At the r2SCAN level, In2Hf4N3 [R3m] shows an enthalpy of formation of -1.25 eV atom⁻¹.
According to r2SCAN, SrCeN2 [R-3m] has an enthalpy of formation of -1.40 eV atom⁻¹.
According to r2SCAN, U2RuC2 [I4/mmm] has an enthalpy of formation of -0.33 eV atom⁻¹.
At the r2SCAN level, NpBi2 [P2_1/m] shows an enthalpy of formation of -0.51 eV atom⁻¹.
At the r2SCAN level, Na7O2Br3 [I4/mmm] shows an enthalpy of formation of -1.61 eV atom⁻¹.
According to r2SCAN, CaAsO2I [Cmcm] has an enthalpy of formation of -1.87 eV atom⁻¹.
According to r2SCAN, MgHg2 [I4/mmm] has an enthalpy of formation of -0.14 eV atom⁻¹. Experiment gives MgHg2 (I4/mmm) a formation enthalpy of -60.5 kJ/mol (298 K, Knudsen effusion mass spectrometry).
At the r2SCAN level, Th2FeNiI [P-6m2] shows an enthalpy of formation of -0.47 eV atom⁻¹.
At the r2SCAN level, BaTh2Si6 [P6/mmm] shows an enthalpy of formation of -0.53 eV atom⁻¹.
At the r2SCAN level, Ti3Ge3Sb2S [P4/nmm] shows an enthalpy of formation of -0.60 eV atom⁻¹.
At the r²SCAN+rVV10 level, La2Sb [I4/mmm] shows an enthalpy of formation of -1.09 eV atom⁻¹. In experiments on it, the formation enthalpy is -293.8 kJ/mol (300 K, direct-reaction isoperibol calorimetry).
At the r2SCAN level, Sr3SnS [R-3c] shows an enthalpy of formation of -1.34 eV atom⁻¹.
At the PBE level, Cs2Ba5Au11Sn2 [R-3m] shows an enthalpy of formation of -0.63 eV atom⁻¹.
According to r2SCAN, Pt3Si [I4/mcm] has an enthalpy of formation of -0.49 eV atom⁻¹. As measured, Pt3Si (phase not stated) has a formation enthalpy of -210.9 kJ/mol, or -0.5464 eV/atom.
At the r²SCAN+rVV10 level, La4In [I4/m] shows an enthalpy of formation of -0.30 eV atom⁻¹.
According to r²SCAN+rVV10, TlInF6 [R-3] has an enthalpy of formation of -2.41 eV atom⁻¹.